With r2SCAN, we obtain for LaAuZn2 in Cmcm an intraband plasma frequency of 3.92 eV, a root-mean-square Fermi velocity of 4.70 ×10⁵ m/s, a resistivity–mean free path product (ρλ) of 16.2 ×10⁻¹⁶ Ω m², a minimum plasma frequency of 3.49 eV, a maximum plasma frequency of 4.43 eV and a ρλ along the most favorable axis of 13.6 ×10⁻¹⁶ Ω m².
With r2SCAN, we obtain for TaFeP in Pnma an elastic stiffness constant C44 of 182 GPa, an elastic stiffness constant C55 of 168 GPa and an elastic stiffness constant C66 of 172 GPa.
With r2SCAN, we obtain for Gd-155 Mossbauer data on Gd2PuO6 in Immm a Gd Mössbauer isomer shift with respect to a source in SmPd3 of 0.55 mm/s, a Gd quadrupole interaction eQV_zz of 2.38 mm/s, a gadolinium electric field gradient (Vzz) of 5.40 ×10²¹ V/m² and an asymmetry parameter of the electric field gradient at Gd of 0.40.
With r2SCAN, we obtain for CaYAg6 in C2/m a shortest Ag–Ag bond length of 3.01 Å, a nearest-neighbour Ca–Ag distance of 3.02 Å and a nearest-neighbour Y–Ag distance of 3.02 Å.
With r2SCAN, we obtain for La5Au3Al17 in I4mm a volume per atom of 21.0 Å^3/atom.
Calculations on Li6NICl2 in C2/m with r2SCAN yield an average QTAIM charge of Li of 0.88 e, an average QTAIM charge of N of -2.49 e, an average QTAIM charge of I of -0.91 e and an average QTAIM charge of Cl of -0.95 e.
Calculations on CaY2ScAs4 in P2/m with r2SCAN yield a ρλ figure of merit along the worst transport axis of 31.2 ×10⁻¹⁶ Ω m².
With r2SCAN, we obtain for La2Ir5B4 in Fmmm a volume per atom of 14.5 Å^3/atom.
With HSE06, we obtain for K2BaThTe4 in P2/m a computed band gap of 1.95 eV.
Calculations on FeIn2Te3Se in P1 with r2SCAN+rVV10 yield an elastic stiffness constant C45 of 0.2 GPa, an elastic stiffness constant C46 of 0.0 GPa and an elastic stiffness constant C56 of 0.1 GPa.
With r2SCAN, we obtain for V6Mo5Al in Immm an average QTAIM charge of V of 0.61 e, an average QTAIM charge of Mo of -0.75 e and an average QTAIM charge of Al of 0.13 e.
With r2SCAN+rVV10, we obtain for Ba4TiSb4 in P42/nmc a nearest-neighbour Ti–Sb distance of 2.68 Å and a nearest-neighbour Ba–Sb distance of 3.54 Å.
With r2SCAN, we obtain for Sc3Ru5Si2 in P4/mbm a volume per atom of 15.4 Å^3/atom.
Calculations on ordered Cd0.2Zn0.8S in P3m1 with HSE06 yield a computed band gap of 2.57 eV. Experimentally, Cd0.2Zn0.8S (alloy, F-43m) has a band gap of 3.25 eV (film, 190 nm, optical absorption).
Calculations on SrPt6Al12 in R-3m with r2SCAN yield a strontium electric field gradient (Vzz) of -1.27 ×10²¹ V/m², an asymmetry parameter of the electric field gradient at Sr of 0.00, a Sr quadrupolar coupling constant CQ (absolute value) of 9.36 MHz and a position of the highest-frequency peak in the strontium NQR spectrum of 1.56 MHz.
With r2SCAN, we obtain for Ni9Ga2Sn in P4/mmm a shear modulus of 89.5 GPa, a Young's modulus E of 233 GPa, a transverse contraction ratio of 0.30, a density of 9.40 g/cm3, an incompressibility K of 196 GPa and a universal anisotropy index (5G_V/GR + KV/KR − 6) of 0.79.